How well do first-principles methods describe Ag3FeV2O8 (C2/c)?

### Volume
| source | value | notes |
|---|---|---|
| r²SCAN | 12.79 Å³/atom | calculated |
| r2SCAN+U | 12.83 Å³/atom | calculated |
| HSE06 | 13.08 Å³/atom | calculated |
| experiment | 12.84 Å³/atom | 293 K, diffraction |